Computed values

cubic K₂PtBr₆ in Fm3̄m, cubic was studied in PBE, where its volume equals 32.8 Å³/atom. As measured, K2PtBr6 (Fm-3m) has a volume of 30.80 Å³/atom (diffraction).